Calculated properties

formula  symmetry  case  functional  calculated E<sub>g</sub> (direct) [eV]  measured
TiSiC<sub>2</sub>  #186  fixed NbSiC<sub>2</sub> cell  GGA-PBEsol  0.642  -
caesium copper trichloride  #20  (001) biaxial strain, ε<sub>∥</sub> = +1%, ε<sub>⊥</sub> = 0  HSE06 hybrid DFT  0.833  CsCuCl3 (hexagonal, P6122): optical gap = 2.2 eV (film, 298 K, direct, UV-Vis Tauc plot)
Ge<sub>2</sub>SbGaS<sub>5</sub>  #156  -  rev-vdW-DF2  0.540  -
ordered Sc<sub>0.5</sub>In<sub>0.5</sub>N  #166  (0001) plane strained biaxially by +0.5%  r2SCAN meta-GGA  1.814  -
tetragonal copper cadmium germanium selenide  -  (001) biaxial strain, ε<sub>∥</sub> = -3.6%, ε<sub>⊥</sub> = 0  PBEsol0  1.420  unstrained Cu2CdGeSe4 (tetragonal stannite, I-42m): band gap = 1.2 eV (single crystal, 300 K, optical absorption)
BaPbZr2O6  Amm2  -1.2% biaxial strain in the (001) plane  HSE06@PBE  5.012  -
MoSSe  #186  -  HSE06 hybrid DFT  2.096  -
cubic lead(II) titanate  #221  -  GW (G0W0@PBE)  3.057  -
Ge<sub>3</sub>Zr<sub>2</sub>TiO<sub>9</sub>  #38  -  PBE0  4.702  -
CdTeMoO6  P-421m  -1.2% biaxial strain in the (001) plane  HSE06@PBE  4.649  unstrained CdTeMoO6 (tetragonal, P-421m): band gap = 3.59 eV
GaAl<sub>2</sub>Sb<sub>3</sub>  #156  (10-10) plane strained biaxially by +1.6%  HSE03  0.934  -
La5YO9  Cm  -  r2SCAN meta-GGA  4.434  -